- orthorhombic GaAl₃As₄ in Amm2, orthorhombic: r2SCAN volume 23 Å³/atom
- Bi4Sb4Se3S3Te6 in Pm: PET-OMAD-S+D3(BJ) (machine-learned potential) volume 27 Å³/atom
- orthorhombic TiNbSi₂ in Cmmm, orthorhombic: PBEsol volume 15 Å³/atom
- hexagonal boron nitride (BN) in P6̄m2, hexagonal: LDA volume 9 Å³/atom; vs experiment: BN (F-43m): volume = 5.91 Å³/atom (diffraction)
- In4Se3S in C2/m: PBE+D3(BJ) volume 28 Å³/atom
- Au in Im-3m: EAM (force field) volume 17 Å³/atom; vs experiment: Au (Fm-3m): volume = 16.88 Å³/atom (293 K, diffraction)
- brucite H₂MgO₂: r2SCAN+rVV10 volume 8 Å³/atom; vs experiment: volume = 8.15 Å³/atom (diffraction)
- RuIr in R-3m: PBE volume 14 Å³/atom